Q: What does DFT (r2SCAN) give for MoZn3Ga3 (R-3m)?
A: The formation energy is -0.06 eV per atom.

Task: estimate the TPSS result for TaTiN (P4/nmm).
Answer: formation energy -0.82 eV per atom

Task: estimate the hybrid DFT (HSE06) result for Sn5Ge2Si3 (Imm2) (remark: doubtful: it includes the strain energy of another functional's geometry).
Answer: formation energy 0.13 eV per atom

Task: estimate the DFT (LDA) result for BaInAs (P3m1, #156).
Answer: formation energy -0.76 eV per atom

Q: What does r²SCAN-L give for ZrSe (P6_3mc, #186)?
A: The formation energy is -0.92 eV per atom.

Task: estimate the optB88-vdW result for YAu2Si2 (I4/mmm, #139) (remark: doubtful: it includes the strain energy of another functional's geometry).
Answer: formation energy -0.51 eV per atom

Q: What does DFT (r2SCAN) give for CaPdAuAg (I-4m2)?
A: The formation energy is -0.49 eV per atom.

Task: estimate the r²SCAN+rVV10 result for Na2ZnSnTe4 (I-4, #82).
Answer: formation energy -0.61 eV per atom

Task: estimate the PET-OMAD-S (machine-learned potential) result for B2 titanium monoaluminide.
Answer: formation energy -0.31 eV per atom
In the lab, TiAl (P4/mmm) shows a formation enthalpy of -72.7 kJ/mol.

Task: estimate the DFT (LDA) result for Sr3Bi2S4Te2 (R-3m, #166) (remark: doubtful: it includes the strain energy of another functional's geometry).
Answer: formation energy -1.38 eV per atom

Q: What does DFT-PBEsol give for Ta3RuN4 (P-6m2, #187)?
A: The formation energy is -0.77 eV per atom.

Q: What does PET-MAD-S 1.6 (machine-learned potential) give for NbAu (Cmme, #67)?
A: The formation energy is -0.12 eV per atom.

Q: What does DFT (r2SCAN) give for Ga3Al2N5 (Imm2)?
A: The formation energy is -1.03 eV per atom.

Task: estimate the hybrid DFT (HSE06) result for Fe2As2O7 (C2/m) (remark: doubtful: it relaxed to a cell whose proportions differ from the given one's by over 8%).
Answer: formation energy -1.44 eV per atom

Task: estimate the PET-OMat-S+D3(BJ) (machine-learned potential) result for CaAgTeCl (R-3m, #166).
Answer: formation energy -1.42 eV per atom

Task: estimate the r²SCAN+SOC result for SrCa2Zn2Ga2 (R-3m, #166) (remark: doubtful: it includes the strain energy of another functional's geometry).
Answer: formation energy -0.42 eV per atom

Task: estimate the DFT-PBEsol result for La2ZrNbGe2 (Immm, #71).
Answer: formation energy -0.63 eV per atom

Task: estimate the PBEsol+D3 result for CaCd2Ga2N4 (Cm, #8).
Answer: formation energy -0.51 eV per atom

Task: estimate the DFT (r2SCAN) result for Zr2V3Cr (R-3m).
Answer: formation energy 0.07 eV per atom

Q: What does vdW-DF3-opt1 give for RbPbSbCl6 (P312, #149)?
A: The formation energy is -1.38 eV per atom.

Q: What does MACE-MPA-0 (machine-learned potential) give for SrMgPd2 (R-3m, #166)?
A: The formation energy is -0.62 eV per atom.

Task: estimate the GAM result for LuAl (Pm-3m, #221).
Answer: formation energy -0.28 eV per atom

Task: estimate the LAK result for Sc4As3Se (Cmmm, #65) (remark: doubtful: it includes the strain energy of another functional's geometry).
Answer: formation energy -1.51 eV per atom

Q: What does AM05 give for WTi4C5 (P-6m2) (remark: doubtful: it includes the strain energy of another functional's geometry)?
A: The formation energy is -0.22 eV per atom.

Q: What does rev-vdW-DF2 give for LaPdTe (P-6m2, #187)?
A: The formation energy is -1.09 eV per atom.

Q: What does SevenNet-l3i5 (machine-learned potential) give for Sr4PBiO (I4mm, #107)?
A: The formation energy is -1.51 eV per atom.

Task: estimate the DFT-PBEsol result for Be2ZnCdSe4 (I-4, #82).
Answer: formation energy -0.69 eV per atom

Q: What does r²SCAN+SOC give for TiNb2RuN2 (Imm2, #44)?
A: The formation energy is -0.84 eV per atom.

Q: What does r²SCAN+rVV10 give for Rh2NiAl3 (P4/mmm, #123)?
A: The formation energy is -0.98 eV per atom.

Q: What does DFT-PBEsol give for LaYO2H2 (P-4m2, #115)?
A: The formation energy is -2.28 eV per atom.

Task: estimate the RPA@r²SCAN result for SrHfAu2 (P4/mmm).
Answer: formation energy -0.47 eV per atom

Task: estimate the MS2 result for HfGe (Cmcm, #63).
Answer: formation energy -0.72 eV per atom